Simulation summary

crystal & space group & system & theory & remark & result & experiment \\
\hline
BiInTe3 & - & free-standing 2D crystal & DFT (LDA) & doubtful & electron affinity 4.31 eV & - \\
Ag5PS4Cl2 & Amm2 & +3% uniaxial strain along [001], other dimensions held & PBE+D3 & - & mean electron mass 0.24 electron masses & - \\
MgZnSe2 & P-4m2 & (100) plane strained biaxially by +0.5% & LAK & - & hole mass (harmonic mean over directions) 0.452 m_e; energy relative to the unstrained cell 0.449 meV/atom; mean in-plane stress, positive in tension 0.568 GPa & - \\
SnSrTi2O6 & Fm-3m & - & DFT-r2SCAN & - & theoretical band gap 1.73 eV & - \\
c-BAs & - & - & GFN1-xTB (tight binding) & - & volume 13.1 Å³ per atom & volume = 13.63 Å³/atom (diffraction) \\
Hf5Se7Te3 & P3m1 & +1.12% shear strain between [11-20] and [0001] & PBE+D3(BJ) & - & mean distance to the nearest neighbour 2.707 Å; shortest distance from Hf to its first shell of neighbours 2.651 Å; longest distance from Hf to its first shell of neighbours 2.879 Å & - \\
In2AsP & P-4m2 & +2% uniaxial strain along [001] & DFT-HSE06 & - & theoretical band gap 0.56 eV & - \\
GeSi9 & R3m & +3% biaxial strain in (0001), no Poisson relaxation & SevenNet-0 (machine-learned potential) & - & energy relative to the unstrained cell 22.48 meV/atom; mean in-plane stress, positive in tension 5.367 GPa & - \\